Crystal	Symmetry	System	Method	E_form [eV/atom]	observed
SrZr2N3	P-3m1	-	r²SCAN+rVV10	-1.78	-
ZnUO4 (zinc uranium oxide)	Imma	-	r²SCAN+rVV10	-2.74	-
KHBr4	Cm	-	r2SCAN meta-GGA	-0.75	-
PbI2 (lead iodide)	Pbcn	-	r²SCAN+rVV10	-0.69	PbI2 (hexagonal, P-3m1): formation enthalpy -175.3 kJ/mol (298 K)
Ti3WC4	R-3m	-	r2SCAN meta-GGA	-0.75	-
SrAg2Tl intermetallic	Fm-3m	-	r2SCAN meta-GGA	-0.16	-
Ca2CdAs2 (calcium cadmium arsenide)	Cmc2_1	-	HSE06 hybrid DFT	-1.04	-
Y2ZnGa2O7 (yttrium zinc gallium oxide)	P6_3mc	-	r2SCAN meta-GGA	-2.74	-
V2O5 (vanadium oxide)	P4	no spin	r2SCAN meta-GGA	-2.46	V2O5 (Pmmn): formation enthalpy -1551.3 kJ/mol (298 K)
vacancy-ordered double perovskite Tl2ZrCl6	-	-	r²SCAN+rVV10	-1.82	-
NaBH3	C2/m	-	DFT (PBEsol)	-0.31	-
LaTiVO6	Cm	-	r2SCAN meta-GGA	-3.18	-
BiTeCl	P6_3mc	-	r²SCAN+D4	-0.71	formation enthalpy -165.2 kJ/mol (298 K, from decomposition vapour pressure data)
BaHfSe3 (barium hafnium selenide)	Pnma	-	r²SCAN+rVV10	-1.91	-
LiScB2C2	Cmc2_1	-	r2SCAN meta-GGA	-0.49	-
BiGeI	R-3m	-	rev-vdW-DF2	-0.07	-